DFT results

C18H12 (C2/c), at 0.5 GPa / HSE06+D3 / m_e*: 1.18 m_0
Li2O (Pnma), +3% biaxial strain in the (100) plane / r²SCAN / m_e*: 0.81 m_0
YIr₃Si₂ (No. 191) / PET-OMat-S (machine-learned potential) / incompressibility: 204 GPa
PuPt₂Si₂ (No. 129), +1% biaxial strain parallel to (001) / PET-OMat-S (machine-learned potential) (remark: not the ground state) / energy difference ΔE with respect to the unstrained lattice: 1.534 meV per atom / mean in-plane stress (negative in compression): 1.364 GPa
TaZnAl₂ (No. 139) / HSE12s / average volume per atom: 15.8 A^3/atom
Mo₃C₂ (No. 127) / GGA-PBEsol / formation enthalpy: 0.18 eV per atom [measured: Mo3C2 (phase not stated): formation enthalpy = -64 kJ/mol]
La₂Zr₂O₇ (No. 4) / GGA-PBEsol (remark: without LO-TO splitting) / highest-frequency Γ mode without LO–TO splitting: 747 cm^-1
Hf₂FeIn (No. 123) / AM05 / computed energy band gap: 0.00 eV
NaCa₂AlSe₄ (No. 121) / WC / computed energy band gap: 2.39 eV
In3Al2P5 (R-3m) / vdW-DF-cx (remark: doubtful: it includes the strain energy of another functional's geometry) / formation enthalpy: -0.15 eV per atom
ScAg₃As₂O₈ (No. 12), +2.4% biaxial strain parallel to (100) / v2-sregTM / m_e*: 0.39 m_0
LuMnRuGe2 (I-4m2) / GGA-PBEsol / electronic density of states near the Fermi level (within about 0.2 eV): 0.319 states/eV per atom / spin polarisation near the Fermi level: 21.46 % / maximum spin magnetic moment on a single atom: 2.671 μB
VMo₂S₄Te₂ (No. 156) / r2SCAN+D3(BJ) / computed energy band gap: 0.00 eV
Ta₂Co₃Cu (No. 166) / r²SCAN / electronic density of states near the Fermi level (within about 0.2 eV): 0.900 states/eV per atom / Voigt–Reuss–Hill shear modulus: 125.5 GPa / VRH Young's modulus: 323.3 GPa / elastic modulus C11: 441.4 GPa / elastic modulus C12: 155.1 GPa / elastic modulus C13: 162.6 GPa
Li₂AlBSe₄ (No. 82) / r²SCAN / incompressibility: 48 GPa
C₃S₈ (No. 2) / HSEsol / computed energy band gap: 2.43 eV
PtS (No. 84), +2% equibiaxial strain in (100), other strain components zero / GGA-PBEsol (remark: doubtful: two programs disagree under PBEsol) / energy difference ΔE with respect to the unstrained lattice: 14.70 meV per atom
V6C3N (R3) / HSE (remark: doubtful: it includes the strain energy of another functional's geometry) / formation enthalpy: -0.77 eV per atom
LaO2 (P42/mnm) / GGA-PBEsol (remark: doubtful: a missing or small moment may come from starting with too little spin, or none) / formation enthalpy: -2.59 eV per atom
RuPtCuAl₃ (No. 25) / PET-OMat-S (machine-learned potential) / lowest q = 0 optical phonon frequency ν_opt (minus sign if imaginary): -95.07 cm^-1
ordered Mg₀.₂₅Cd₀.₇₅O (No. 47), -1.5% biaxial strain parallel to (001) / PET-OMat-S (machine-learned potential) / average volume per atom: 12.6 A^3/atom
Cs3VO4 (Imm2), on the lattice of Cs3TaO4 / HSE / computed E_g^dir: 4.536 eV
YPtAlGe (Cmcm), -3% biaxial strain in the (001) plane / BEEF-vdW / average volume per atom: 19.1 A^3/atom
InYAl₂N₄ (No. 156), -3% biaxial strain parallel to (0001) / GGA-PBEsol / a: 3.269 Å / c-axis lattice parameter: 11.17 Å / ρ: 5.036 g/cm^3 / average nearest-neighbor distance: 1.973 Å / shortest center-to-vertex distance in the Y coordination polyhedron: 2.123 Å / longest Y–X distance (X = first-shell neighbor): 2.261 Å
AuCu₃ (No. 139), +1.5% axial strain in the [001] direction / PET-OMat-S (machine-learned potential) / average volume per atom: 13.4 A^3/atom [measured: unstrained AuCu3 (Pm-3m): volume = 13.08 Å³/atom (diffraction)]
CrV₃C₂N₂ (No. 187) / r²SCAN (remark: doubtful) / average volume per atom: 8.9 A^3/atom
Li₂AgTaSeS₃ (No. 8), Cm ordered phase, 50% dissimilar pairs / r²SCAN (remark: doubtful: it includes the strain energy of another functional's geometry) / total energy with respect to the Cm configuration with 100% unlike-atom pairs: 206.9 meV per atom
FePt3Mg2 (P4/mmm) / SOGGA / formation enthalpy: -0.48 eV per atom
CsNaOsO₄ (No. 82) / vdW-DF3-opt1 / m_e*: 3.22 m_0
Zr₄BN₃ (No. 221), under an applied pressure of 4 GPa / r²SCAN / a: 4.630 Å / ρ: 6.987 g/cm^3 / average nearest-neighbor distance: 2.315 Å / shortest center-to-vertex distance in the N coordination polyhedron: 2.315 Å / longest N–X distance (X = first-shell neighbor): 2.315 Å / (V − V_0)/V_0: -1.638 %
Li₂ScInS₄ (No. 17) / MACE-MPA-0 (machine-learned potential) (remark: without LO-TO splitting) / highest-frequency Γ mode without LO–TO splitting: 388 cm^-1
ordered Mg₀.₈Zn₀.₂Se₀.₂Te₀.₈ (No. 8), +0.75% biaxial strain parallel to (001) / HSE / a: 14.87 Å / b lattice parameter: 4.483 Å / c-axis lattice parameter: 10.89 Å / ρ: 3.973 g/cm^3 / average nearest-neighbor distance: 2.675 Å / shortest center-to-vertex distance in the Zn coordination polyhedron: 2.501 Å